DFT results

[rev-vdW-DF2] WSbI (P-6m2, No. 187), under 3 GPa: theoretical E_gap = 0.00 eV
[SevenNet-0 (machine-learned potential)] ordered Hf0.75Ti0.25O2 (P-4m2, No. 115): formation energy per atom = -3.36 eV/atom
[PBE+D3(BJ)] InVP2I2 (P-6m2, No. 187), biaxially strained by -0.5% in the (0001) plane: average DOS within approximately ±0.2 eV of the Fermi level = 0.452 states/eV per atom, strain-induced change in total energy = 0.549 meV atom⁻¹, average in-plane stress (tensile positive) = -0.653 GPa
[PBEsol] HfZr4CN4 (Imm2), +2.25% shear strain between [100] and [001]: average nearest-neighbor distance = 2.243 Å, shortest Hf–X distance (X in the first shell) = 2.215 Å, distance from hafnium to the furthest atom in its first coordination sphere = 2.282 Å
[HSE06] cubic zinc hexafluorozirconate, in the unit cell of NiZrF6: theoretical Eg^dir = 8.755 eV
[AM05] MgYAuPb (F-43m, No. 216), biaxially strained by +1% in the (001) plane: volume = 22.8 A^3/atom
[WC] ordered In0.5Ga0.5P0.5Sb0.5 (R3m, No. 160), uniaxial strain ε = -2.4% along [0001]: average DOS within approximately ±0.2 eV of the Fermi level = 0.140 states/eV per atom
[HSE06@PBE] ordered In0.5Ga0.5As0.5P0.5 (Cm, No. 8), (010) biaxial strain, ε∥ = -3%, ε⊥ = 0: theoretical E_gap = 1.09 eV
[TPSS] ordered CdS0.5Te0.25Se0.25 (P1, No. 1) (remark: doubtful: it includes the strain energy of another functional's geometry): formation energy per atom = -0.53 eV/atom
[r2SCAN] In2GaAs3 (I-4m2, No. 119), in the unit cell of In2GaSb3: theoretical E_gap = 0.00 eV
[LDA] ordered LiTa0.5Nb0.5O3 (R3, No. 146), biaxially strained by +1.6% in the (0001) plane: mh* (harmonic average over directions) = 2.184 m0
[optB88-vdW] CaBGeN (P4/nmm, No. 129): average DOS within approximately ±0.2 eV of the Fermi level = 0.164 states/eV per atom
[PBE] Zr6GaAl5 (C2/m, No. 12) (remark: doubtful: it includes the strain energy of another functional's geometry): formation energy per atom = -0.45 eV/atom
[PBE+D3(BJ)] VW2NbS8 (Pmm2, No. 25), uniaxial strain ε = +1% along [100]: distance from vanadium to the furthest atom in its first coordination sphere = 2.370 Å, mean strain normal to the load axis = -0.174 %
[HSE06@PBE] Ba2ZrPbO6 (P4/mmm, No. 123), biaxially strained by +2.4% in the (001) plane: theoretical Eg^dir = 2.190 eV
[TASK] hafnium oxide (P42/nmc, No. 137): theoretical E_gap = 5.97 eV [experiment: HfO2 (phase not stated): band gap 5.6 eV]
[PBE+D3(BJ)] ordered WS0.25Se1.75 (Pm, No. 6), biaxially strained by +0.5% in the (001) plane: distance from tungsten to the furthest atom in its first coordination sphere = 2.547 Å, lattice strain perpendicular to the (001) planes = -0.193 %
[LDA] ordered CuGaS0.5Se1.5 (P3m1, No. 156): volume = 19.6 A^3/atom
[HSE06] K2SrC2O6 (R-3m), on the lattice of K2CaC2O6: theoretical Eg^dir = 5.987 eV
[PBE+D3(BJ)] CdHgZn2Te4 (Cm): theoretical Eg^dir = 0.344 eV
[PBE] Li2TaVO6 (R3), +2% uniaxial strain along [0001]: mean strain normal to the load axis = -0.415 %
[HSE06@PBE] LiAlSe2 (R-3m): theoretical Eg^dir = 2.937 eV [experiment: LiAlSe2 (Pna21): band gap 3.6 eV (powder, optical band gap)]
[MACE-MPA-0 (machine-learned potential)] Ag3SbO3 (R3c, No. 161): polycrystalline shear modulus in the Voigt-Reuss-Hill approximation = 13.77 GPa, Young's modulus (Voigt–Reuss–Hill average) = 38.14 GPa, elastic stiffness c11 = 60.55 GPa, elastic stiffness c12 = 38.77 GPa, elastic stiffness c13 = 58.73 GPa, elastic stiffness c33 = 125.5 GPa
[PBEsol] TlPO3 (P-421c), -0.5% uniaxial strain along [001]: lattice constant a = 7.593 Å, unit-cell parameter c = 11.02 Å, crystal density = 5.926 g/cm3, average nearest-neighbor distance = 1.774 Å, shortest P–X distance (X in the first shell) = 1.497 Å, distance from phosphorus to the furthest atom in its first coordination sphere = 1.626 Å [experiment: unstrained TlPO3 (P-421c): a = 7.635, c = 11.087 Å]